Simulation summary

When RbCuMnS2 in I-4m2 is calculated with HSE06 hybrid DFT, the largest single-site spin moment (m_max) is 4.407 Bohr magnetons.

We ran HSE06 hybrid DFT on the (100) surface of Cs4RhO4 in I4/m (4.3 Å film) (remark: not the ground state) and found that its largest single-site spin moment (m_max) is 1.505 Bohr magnetons.

We ran PBEsol+U on SrLaFeSnO6 in Pc (remark: not the ground state) and found that its largest single-site spin moment (m_max) is 4.162 Bohr magnetons.

We ran HSEsol on the (11-20) facet of CsCrTe2 in R-3m (6.2 Å thin film) and found that its largest single-site spin moment (m_max) is 3.708 Bohr magnetons.

We ran HSE06 hybrid DFT on NiCr2S4 in Fd-3m (remark: doubtful) and found that its largest single-site spin moment (m_max) is 2.936 Bohr magnetons. Experiment gives NiCr2S4 (C2/m) an ordered moment of 1.57 μB (for Cr, 1.8 K, powder neutron diffraction).

We ran r2SCAN meta-GGA on Fe2Co3Ge in P-3m1 and found that its largest single-site spin moment (m_max) is 3.146 Bohr magnetons.

When the (100) facet of K2MnI5 in I4mm (4.2 Å thin film) is calculated with TM, the largest single-site spin moment (m_max) is 3.844 Bohr magnetons.

We ran DFT-LDA on Cu2CoSnSe4 in I-42m and found that its largest single-site spin moment (m_max) is 1.451 Bohr magnetons.